First-principles data

Within vdW-DF, CuH (space group P6₃mc, no. 186) is found to have a volume of 8.5 A^3/atom. Experimentally, it has a volume of 8.36 Å³/atom (diffraction).

Within GGA-PBEsol, antifluorite Be₂C (+3% strain applied along the [110] axis) is found to have a theoretical density of 2.423 g/cm^3, a ⟨dNN⟩ of 1.860 Å, a min. C–1NN distance of 1.860 Å, a distance from carbon to the furthest atom in its first coordination sphere of 1.908 Å and a mean strain normal to the load axis of -0.272 %. In experiments on unstrained Be2C (Fm-3m), the density is 2.44 g/cm³ (X-ray).

Within GGA-PBEsol, Ga₂MnTi (space group Cmmm, no. 65) ((001) plane strained biaxially by +0.75%) is found to have a volume of 14.2 A^3/atom.

PtAgCuIn (space group Pmmm) (on the lattice of PtAgCuAl) was studied in WC, where its density of states within about 0.2 eV of the Fermi energy equals 0.351 states/eV per atom and its avg. Fermi velocity vF equals 7.692 10⁵ m/s.

Within PET-OMAD-S (machine-learned potential), Na6CdI8 (space group Fm-3m) is found to have a volume of 34.8 A^3/atom.

Cu₃NiPt (space group R3m, no. 160) ((0001) plane strained biaxially by +1%) was studied in GGA-PBEsol, where its volume equals 12.3 A^3/atom.

zinc blende SiGe was studied in GFN1-xTB (tight binding), where its polycrystalline shear modulus in the Voigt-Reuss-Hill approximation equals 38.81 GPa, its aggregate Young's modulus Y (VRH) equals 99.55 GPa and its energy difference ΔE with respect to the P3m1 phase equals -3.60 meV/atom.

Within PET-MAD-S 1.6 (machine-learned potential), ZnHg₂Pb₃Te₆ (space group P3m1, no. 156) is found to have an E_f of -0.30 eV atom⁻¹.

MgLi (space group P6̄m2, no. 187) was studied in PBE+D3(BJ), where its E_f equals -0.05 eV atom⁻¹.

Within PET-OMAD-S (machine-learned potential), Zn2SSe (space group R-3m) is found to have a volume of 17.1 A^3/atom.

Within LDA, Sb2Se3 (space group Pnma) (+2% biaxial strain in the (100) plane, other dimensions held) is found to have a directionally averaged hole effective mass (harmonic mean) of 0.412 m₀, a strain energy Es of 6.434 meV/atom and an average in-plane normal stress (+ tensile, − compressive) of 1.861 GPa.

Within GGA-PBEsol, AuCsBr₂Cl (space group Cm, no. 8) (remark: doubtful: the gap is so narrow that the bands may be inverted) is found to have an electron band mass of 0.11 m₀.

CsCl-type NiMn was studied in GGA-PBEsol (remark: doubtful), where its polycrystalline shear modulus in the Voigt-Reuss-Hill approximation equals 49.99 GPa, its aggregate Young's modulus Y (VRH) equals 137.2 GPa, its second-order elastic constant C11 equals 193.5 GPa and its νH equals 0.372.

SnGeS₄ (space group P2/m, no. 10) (under +2.25% shear between [010] and [001]) was studied in LDA, where its electron band mass equals 0.37 m₀.

Within PW91, an atomically thin sheet of C (-0.5% in-plane uniaxial strain perpendicular to the shortest lattice vector) (remark: doubtful: the k-mesh, or the interpolation on it, may be too coarse) is found to have a strain energy Es of 0.260 meV/atom and a uniaxial membrane stress (negative in compression) of -1.246 N/m.

Within GFN1-xTB (tight binding), NiCo₃Si₈ (space group C2/m, no. 12) ((100) plane strained biaxially by -1.5%) is found to have a strain energy Es of 3.956 meV/atom and an average in-plane normal stress (+ tensile, − compressive) of -3.194 GPa.

HfNbTi2Si4 (space group Pmmm) was studied in PET-MAD-S 1.6 (machine-learned potential), where its volume equals 15.6 A^3/atom.

Within PBE+rVV10L, an atomically thin sheet of CrSe₂ is found to have a net magnetization of 0.71 Bohr magnetons per atom.

Within PBEsol0, Hf₂SrBaO₆ (space group I4̄2m, no. 121) ((110) plane strained biaxially by +1%) is found to have a calculated direct band gap of 5.935 eV.

Pb₄SnGe₅ (space group I4̄, no. 82) was studied in LAK, where its E_f equals 0.17 eV atom⁻¹.

CdO (space group P42/mnm) was studied in r²SCAN, where its volume equals 17.0 A^3/atom. When CdO (Fm-3m) is measured, the volume is 12.94 Å³/atom (diffraction).

SnNbPb₂O₆ (space group P4/mmm, no. 123) was studied in GGA-PBEsol, where its E_f equals -1.77 eV atom⁻¹.

wurtzite HgTe was studied in LDA (remark: without LO-TO splitting), where its highest optical phonon frequency at Γ equals 142 cm-1. When HgTe (zinc blende, F-43m) is measured, the highest zone-centre phonon is 116 cm⁻¹ (film, 1.5 K, resonant Raman scattering).

cubic HfO₂ was studied in GGA-PBE, where its a-axis lattice constant equals 5.072 Å, its theoretical density equals 10.71 g/cm^3, its ⟨dNN⟩ equals 2.196 Å and its shortest interatomic distance involving Hf equals 2.196 Å. Measurements on HfO2 (Fm-3m) find a = 5.11 Å (cubic) and a density of 10.3 g/cm³ (fluorite, high-temperature phase).